Crystal; Symmetry; Functional; Result; experimental value
Ga4BP4Sb; R3m; MACE-MPA-0 (machine-learned potential); "Voigt–Reuss–Hill shear modulus 29.66 GPa; VRH-averaged elastic modulus E 78.59 GPa; elastic stiffness c11 103.8 GPa; elastic stiffness c12 47.42 GPa; elastic stiffness c13 58.52 GPa; elastic stiffness c33 151.7 GPa"; -
Cs2BaCdAs2; P-4m2; PET-OMAD-S+D3(BJ) (machine-learned potential); "Voigt–Reuss–Hill shear modulus 9.56 GPa; VRH-averaged elastic modulus E 25.40 GPa; elastic stiffness c11 37.19 GPa; elastic stiffness c12 22.54 GPa; elastic stiffness c13 15.91 GPa; elastic stiffness c33 39.83 GPa"; -
Zn3TeSe2; I2_12_12_1; SevenNet-l3i5 (machine-learned potential); "Voigt–Reuss–Hill shear modulus 23.62 GPa; VRH-averaged elastic modulus E 62.41 GPa; maximum phonon frequency at Γ (simulation cell) 203.9 cm⁻¹; mixing enthalpy with respect to P6422 ZnTe and P6422 ZnSe 11.88 meV per atom; Poisson's ratio (Voigt–Reuss–Hill average) 0.321; vL (polycrystal) 3.948 km/s"; -
LuPO4; P4/nbm; MACE-MPA-0 (machine-learned potential); "Voigt–Reuss–Hill shear modulus 69.21 GPa; VRH-averaged elastic modulus E 181.8 GPa; elastic stiffness c11 198.7 GPa; elastic stiffness c12 157.7 GPa; elastic stiffness c13 110.3 GPa; elastic stiffness c33 316.2 GPa"; LuPO4 (I41/amd): shear modulus 73.3 GPa (Hill average of elastic constants measured by Brillouin scattering), Young's modulus 192.1 GPa (Hill average of elastic constants measured by Brillouin scattering)
La2InGa; Fm-3m; PET-OMat-S (machine-learned potential); "Voigt–Reuss–Hill shear modulus 18.73 GPa; VRH-averaged elastic modulus E 49.80 GPa; elastic stiffness c11 59.42 GPa; elastic stiffness c12 43.18 GPa; elastic stiffness c44 32.43 GPa; Poisson's ratio (Voigt–Reuss–Hill average) 0.329"; -
NbRhPtPd; I-4m2; PET-OMAD-S (machine-learned potential); "Voigt–Reuss–Hill shear modulus 105.7 GPa; VRH-averaged elastic modulus E 276.6 GPa; elastic stiffness c11 328.4 GPa; elastic stiffness c12 192.5 GPa; elastic stiffness c13 192.3 GPa; elastic stiffness c33 362.9 GPa"; -
Zr3Pt2NiAl3; P-62m; MACE-MPA-0 (machine-learned potential); "Voigt–Reuss–Hill shear modulus 46.60 GPa; VRH-averaged elastic modulus E 125.9 GPa; elastic stiffness c11 202.4 GPa; elastic stiffness c12 92.43 GPa; elastic stiffness c13 130.5 GPa; elastic stiffness c33 153.9 GPa"; -
MgCu2I4; I-42m; PET-MAD-S 1.6 (machine-learned potential); "Voigt–Reuss–Hill shear modulus 10.50 GPa; VRH-averaged elastic modulus E 27.22 GPa; elastic stiffness c11 30.84 GPa; elastic stiffness c12 19.03 GPa; elastic stiffness c13 17.64 GPa; elastic stiffness c33 29.66 GPa"; -
Fe13In3; Amm2; PET-OMat-S (machine-learned potential); "Voigt–Reuss–Hill shear modulus 46.19 GPa; VRH-averaged elastic modulus E 123.0 GPa; maximum phonon frequency at Γ (simulation cell) 291.0 cm⁻¹; Poisson's ratio (Voigt–Reuss–Hill average) 0.332; vL (polycrystal) 4.696 km/s; S-wave velocity of the polycrystalline material 2.357 km/s"; -
Mg2Cd2Te3S; Cm; MACE-MPA-0+D3(BJ) (machine-learned potential); "Voigt–Reuss–Hill shear modulus 12.78 GPa; VRH-averaged elastic modulus E 34.89 GPa; maximum phonon frequency at Γ (simulation cell) 326.6 cm⁻¹; mixing enthalpy with respect to Cm MgCdTe2 and Cm MgCdS2 17.84 meV per atom; Poisson's ratio (Voigt–Reuss–Hill average) 0.365; vL (polycrystal) 3.632 km/s"; -
Hg4Pd5; I4/mmm; MACE-MPA-0 (machine-learned potential); "Voigt–Reuss–Hill shear modulus 27.71 GPa; VRH-averaged elastic modulus E 75.75 GPa; elastic stiffness c11 126.4 GPa; elastic stiffness c12 71.16 GPa; elastic stiffness c13 81.03 GPa; elastic stiffness c33 136.0 GPa"; -
Rb3Li3Zn2CdS6; F222; PET-MAD-S 1.6 (machine-learned potential); "Voigt–Reuss–Hill shear modulus 17.78 GPa; VRH-averaged elastic modulus E 44.45 GPa; maximum phonon frequency at Γ (simulation cell) 423.7 cm⁻¹; mixing enthalpy with respect to I-4m2 RbLiCdS2 and I-4m2 RbLiZnS2 -2.532 meV per atom; Poisson's ratio (Voigt–Reuss–Hill average) 0.250; vL (polycrystal) 3.910 km/s"; -
Y2RuFe3; P6_3/mmc; PET-OMat-S (machine-learned potential); "Voigt–Reuss–Hill shear modulus 40.35 GPa; VRH-averaged elastic modulus E 100.5 GPa; elastic stiffness c11 124.3 GPa; elastic stiffness c12 44.23 GPa; elastic stiffness c13 32.12 GPa; elastic stiffness c33 127.8 GPa"; -
Ag2CdSiS4; I-42m; PET-MAD-S 1.6 (machine-learned potential); "Voigt–Reuss–Hill shear modulus 16.80 GPa; VRH-averaged elastic modulus E 46.09 GPa; elastic stiffness c11 73.26 GPa; elastic stiffness c12 54.05 GPa; elastic stiffness c13 51.36 GPa; elastic stiffness c33 78.61 GPa"; -
Ba6ScPbO2; Fm-3m; GGA-PBEsol; "Voigt–Reuss–Hill shear modulus 19.23 GPa; VRH-averaged elastic modulus E 48.53 GPa; mixing enthalpy with respect to Pm-3m Ba3ScO and Pm-3m Ba3PbO 39.80 meV per atom; Poisson's ratio (Voigt–Reuss–Hill average) 0.262; vL (polycrystal) 3.229 km/s; S-wave velocity of the polycrystalline material 1.835 km/s"; -
La4Fe3CoSn4N4; I-42m; MACE-MPA-0 (machine-learned potential); "Voigt–Reuss–Hill shear modulus 25.06 GPa; VRH-averaged elastic modulus E 68.66 GPa; maximum phonon frequency at Γ (simulation cell) 414.0 cm⁻¹; mixing enthalpy with respect to P4/nmm LaCoSnN and P4/nmm LaFeSnN 12.44 meV per atom; Poisson's ratio (Voigt–Reuss–Hill average) 0.370; vL (polycrystal) 4.000 km/s"; -
Sc3BiSe6; P2_1/m; PET-OMat-S (machine-learned potential); "Voigt–Reuss–Hill shear modulus 24.23 GPa; VRH-averaged elastic modulus E 63.19 GPa; maximum phonon frequency at Γ (simulation cell) 260.4 cm⁻¹; Poisson's ratio (Voigt–Reuss–Hill average) 0.304; vL (polycrystal) 3.937 km/s; S-wave velocity of the polycrystalline material 2.090 km/s"; -
ThPt2Si2; Fmmm; SevenNet-l3i5 (machine-learned potential); "Voigt–Reuss–Hill shear modulus 43.43 GPa; VRH-averaged elastic modulus E 119.1 GPa; elastic stiffness c11 197.3 GPa; elastic stiffness c12 98.37 GPa; elastic stiffness c13 150.5 GPa; elastic stiffness c33 248.3 GPa"; -
Mn2Pd3Ag6; C2/m; PET-OMat-S (machine-learned potential); "Voigt–Reuss–Hill shear modulus 38.42 GPa; VRH-averaged elastic modulus E 102.9 GPa; maximum phonon frequency at Γ (simulation cell) 181.4 cm⁻¹; Poisson's ratio (Voigt–Reuss–Hill average) 0.340; vL (polycrystal) 4.010 km/s; S-wave velocity of the polycrystalline material 1.976 km/s"; -
TaZn3; P6_3/mmc; PET-MAD-S 1.6 (machine-learned potential); "Voigt–Reuss–Hill shear modulus 49.18 GPa; VRH-averaged elastic modulus E 131.4 GPa; elastic stiffness c11 208.6 GPa; elastic stiffness c12 109.6 GPa; elastic stiffness c13 88.26 GPa; elastic stiffness c33 212.4 GPa"; -
Ag3Pt2Cu3; C2/m; PET-OMat-S (machine-learned potential); "Voigt–Reuss–Hill shear modulus 41.69 GPa; VRH-averaged elastic modulus E 113.7 GPa; maximum phonon frequency at Γ (simulation cell) 231.8 cm⁻¹; mixing enthalpy with respect to R-3m Pt5Cu3 and R-3m Ag5Cu3 12.99 meV per atom; Poisson's ratio (Voigt–Reuss–Hill average) 0.364; vL (polycrystal) 3.957 km/s"; -
Li2BrI; I-42d; SevenNet-l3i5 (machine-learned potential); "Voigt–Reuss–Hill shear modulus 5.62 GPa; VRH-averaged elastic modulus E 15.01 GPa; elastic stiffness c11 19.00 GPa; elastic stiffness c12 12.99 GPa; elastic stiffness c13 12.98 GPa; elastic stiffness c33 20.12 GPa"; -
SrCaZn2O4; Pmn2_1; MACE-MPA-0 (machine-learned potential); "Voigt–Reuss–Hill shear modulus 50.00 GPa; VRH-averaged elastic modulus E 123.9 GPa; maximum phonon frequency at Γ (simulation cell) 576.7 cm⁻¹; mixing enthalpy with respect to Pnma SrZnO2 and Pnma CaZnO2 11.11 meV per atom; Poisson's ratio (Voigt–Reuss–Hill average) 0.239; vL (polycrystal) 5.401 km/s"; -
NaAuPbSe2; P2/c; SevenNet-l3i5 (machine-learned potential); "Voigt–Reuss–Hill shear modulus 7.25 GPa; VRH-averaged elastic modulus E 19.03 GPa; Poisson's ratio (Voigt–Reuss–Hill average) 0.312; vL (polycrystal) 1.982 km/s; S-wave velocity of the polycrystalline material 1.036 km/s; ΘD (elastic) 112.6 K"; -
Cs2GeCl5Br; I4mm; GGA-PBEsol; "Voigt–Reuss–Hill shear modulus 6.14 GPa; VRH-averaged elastic modulus E 15.57 GPa; elastic stiffness c11 20.76 GPa; elastic stiffness c12 5.45 GPa; elastic stiffness c13 7.94 GPa"; -
ScAl3N4; P-43m; optB86b-vdW; "Voigt–Reuss–Hill shear modulus 81.07 GPa; VRH-averaged elastic modulus E 211.6 GPa; mixing enthalpy with respect to F-43m AlN and F-43m ScN 82.29 meV per atom; Poisson's ratio (Voigt–Reuss–Hill average) 0.305; vL (polycrystal) 9.377 km/s; S-wave velocity of the polycrystalline material 4.968 km/s"; -
Al3GaPSb3; Pm; PET-OMat-S (machine-learned potential); "Voigt–Reuss–Hill shear modulus 29.36 GPa; VRH-averaged elastic modulus E 74.15 GPa; maximum phonon frequency at Γ (simulation cell) 407.5 cm⁻¹; mixing enthalpy with respect to R3m Ga4PSb3 and R3m Al4PSb3 13.03 meV per atom; Poisson's ratio (Voigt–Reuss–Hill average) 0.263; theoretical Vickers hardness (Hv, empirical model) 4.433 GPa"; -
YNi4Sn6; I-42m; PET-OMat-S (machine-learned potential); "Voigt–Reuss–Hill shear modulus 32.66 GPa; VRH-averaged elastic modulus E 86.55 GPa; elastic stiffness c11 133.2 GPa; elastic stiffness c12 57.33 GPa; elastic stiffness c13 49.44 GPa; elastic stiffness c33 165.3 GPa"; -
Zr4Ta3Nb4VN4; I4mm; SevenNet-l3i5 (machine-learned potential); "Voigt–Reuss–Hill shear modulus 50.04 GPa; VRH-averaged elastic modulus E 138.6 GPa; maximum phonon frequency at Γ (simulation cell) 578.0 cm⁻¹; mixing enthalpy with respect to P4mm ZrTaNbN and P4mm ZrNbVN 0.544 meV per atom; Poisson's ratio (Voigt–Reuss–Hill average) 0.385; vL (polycrystal) 5.359 km/s"; -
Mg6InAl; P4/mmm; PET-MAD-S 1.6 (machine-learned potential); "Voigt–Reuss–Hill shear modulus 25.31 GPa; VRH-averaged elastic modulus E 63.71 GPa; elastic stiffness c11 70.74 GPa; elastic stiffness c12 30.37 GPa; elastic stiffness c13 30.10 GPa; elastic stiffness c33 73.23 GPa"; -
SrHfB2C2; P-3m1; PET-MAD-S 1.6 (machine-learned potential); "Voigt–Reuss–Hill shear modulus 170.0 GPa; VRH-averaged elastic modulus E 395.6 GPa; elastic stiffness c11 482.8 GPa; elastic stiffness c12 44.33 GPa; elastic stiffness c13 105.4 GPa; elastic stiffness c33 305.6 GPa"; -
Sn3AsTe2; I4/mmm; GGA-PBEsol; "Voigt–Reuss–Hill shear modulus 16.39 GPa; VRH-averaged elastic modulus E 44.44 GPa; elastic stiffness c11 79.78 GPa; elastic stiffness c12 67.55 GPa; elastic stiffness c13 19.43 GPa; elastic stiffness c33 94.85 GPa"; -